First-principles data

At the MACE-MPA-0 (machine-learned potential) level, TlAsP2Se6 in P21 shows a volume of 30.5 Å3/atom.
At the PBEsol level, ordered Sn0.5Si6.5Pb in P-42m shows a volume of 22.8 Å3/atom.
At the r2SCAN level, YCr4C4 in I4/m (remark: doubtful) shows a volume of 10.9 Å3/atom.
As measured, C4N5S3 (P-1) at ambient pressure has a volume of 13.91 Å³/atom (293 K, diffraction). According to rVV10, C4N5S3 in P-1 (at 1 GPa) has a volume of 12.9 Å3/atom.
In experiments on unstrained PbO2 (P42/mnm), the volume is 13.88 Å³/atom (diffraction). At the PBEsol level, pyrite-type lead dioxide (-0.5% biaxial strain in the (001) plane) shows a volume of 12.9 Å3/atom.
Measurements on RbErS2 (R-3m) at ambient pressure find a volume of 26.67 Å³/atom (293 K, diffraction). According to SOGGA, RbErS2 in R-3m (at 6 GPa) has a volume of 23.3 Å3/atom.
According to MACE-MPA-0 (machine-learned potential), Fe9O10 in P-1 (remark: not the ground state) has a volume of 11.3 Å3/atom.
At the MACE-MPA-0 (machine-learned potential) level, PbCd2Se2Te in P3m1 shows a volume of 27.5 Å3/atom.